Crystal  Symmetry  Case  Theory  Remark  Result  measured
rhombohedral SrCoNi<sub>2</sub>  R-3m  -  DFT (r2SCAN)  -  volume 18.6 Å³ per atom  -
tetragonal TiNb<sub>2</sub>Cu  P4mm  molybdenum dopant on a titanium site, 1 of 8 replaced  DFT (PBEsol)  -  density of states within about 0.4 eV of the Fermi level 0.984 states/eV per atom  -
trigonal Ca<sub>2</sub>SnTe<sub>3</sub>  P-3m1  (11-20) facet, 6.7-Å-thick slab  DFT (r2SCAN)  -  surface energy 0.63 J/m²  -
tetragonal PtPb<sub>2</sub>  I4/mcm  (100) facet, 13.9-Å-thick slab  SOGGA  doubtful: it includes the strain energy of another functional's geometry  surface energy 0.61 J/m²  -
MnCoFe4Pt2Pd2Ni2  Pm  -  DFT (r2SCAN)  -  net magnetic moment 1.73 μB per atom  -
Pt4Cu3Al3  P3m1  -  r2SCAN+SOC  -  density of states within about 0.2 eV of the Fermi level 0.370 states/eV per atom  -
chalcopyrite AgGaS<sub>2</sub>  -  germanium dopant on a silver site, 1 of 8 replaced  DFT (r2SCAN)  -  substitution energy 2.48 eV  -
orthorhombic Ru<sub>6</sub>CoRhAl<sub>8</sub>  Cmmm  -  PET-OMat-S (machine-learned potential)  -  transverse speed of sound in a polycrystal 3.648 km/s; elastic Debye temperature 509.9 K  -
triclinic ordered Cu<sub>2</sub>Zn<sub>0.5</sub>Cd<sub>0.5</sub>GeS<sub>2</sub>Te<sub>2</sub>  P1  -  mTASK  -  hole mass (harmonic mean over directions) 0.360 m_e  -
monoclinic La<sub>6</sub>CuSe<sub>5</sub>  C2/m  -  PET-OMat-S (machine-learned potential)  -  volume 28.4 Å³ per atom  -
tetragonal Ca<sub>8</sub>BiSb<sub>5</sub>  I-4  neutral bismuth-on-calcium antisite (site 2 of 2), 28-atom supercell, referenced to the pure elements  hybrid DFT (HSE06)  doubtful: it includes the strain energy of another functional's geometry  formation energy 1.74 eV  -
cubic LaPo  Fm-3m  -  DFT (PBEsol)  -  bulk modulus 55 GPa  -
tetragonal Nb<sub>2</sub>Pd  I4/mcm  (101) facet, 4.0-Å-thick slab  BEEF-vdW  -  work function 4.23 eV  -
In4Ga4P7As  P1  neutral P vacancy (site 3 of 7), 32-atom cell, from the pure elements  hybrid DFT (HSE06)  doubtful: it includes the strain energy of another functional's geometry  formation energy 2.49 eV  -
hexagonal YNi<sub>3</sub>Si<sub>2</sub>  P6<sub>3</sub>/mmc  lanthanum dopant on an yttrium site, 25% La-doped  DFT (r2SCAN)  -  lattice constant a 3.914 Å; lattice constant c 13.10 Å; mean distance from the doped site to its 14 nearest neighbours 3.245 Å; change in volume per atom 2.044 %  -
wolframite-type ScTaO<sub>4</sub>  -  molybdenum dopant on a tantalum site, 1 of 4 replaced  DFT (r2SCAN)  -  substitution energy 4.17 eV  -
trigonal In<sub>6</sub>N<sub>3</sub>PAs<sub>2</sub>  P3m1  zinc dopant on an indium site (site 1 of 6), 1 of 18 replaced  hybrid DFT (HSE06)  -  substitution energy -0.01 eV  -
CaAl2O4  P21/m  Ti substituting for Al (site 2 of 2), 1 in 16  hybrid DFT (HSE06)  -  lattice constant a 5.573 Å; lattice constant b 3.792 Å; lattice constant c 7.049 Å; mean distance from the doped site to its 6 nearest neighbours 1.994 Å; change in volume per atom 1.277 %  -
monoclinic LaCoAs<sub>2</sub>  C2/m  -  PBEsol+DMFT  -  largest lasting moment of a d shell in the paramagnet 0.474 μB; largest instantaneous moment of a d shell 1.465 μB  -
tetragonal Ti<sub>3</sub>Mo<sub>2</sub>Pt  P4/mmm  neutral platinum-on-molybdenum antisite, simulation box of 24 atoms  hybrid DFT (HSE06)  -  density of states within about 0.4 eV of the Fermi level 0.612 states/eV per atom  -
monoclinic AgInSO  P2/m  -  hybrid DFT (HSE06)  -  volume 17.8 Å³ per atom  -
monoclinic Mg<sub>3</sub>Pt<sub>7</sub>  C2/m  (100) facet, 20.8-Å-thick slab  DFT (PBEsol)  -  density of states within about 0.2 eV of the Fermi level 0.641 states/eV per atom  -
cubic CeO<sub>2</sub>  -  (111) facet, 12.5-Å-thick slab  DFT (PBEsol)  -  ionization potential 6.32 eV  CeO2 (Fm-3m): ionisation energy = 7.7 eV (film, (111) face, photoelectron spectroscopy)
trigonal Hf<sub>2</sub>TiS<sub>4</sub>Se<sub>2</sub>  P-3m1  bismuth dopant on a selenium site, 1 of 8 replaced  DFT-LDA  doubtful: it includes the strain energy of another functional's geometry  substitution energy 2.34 eV  -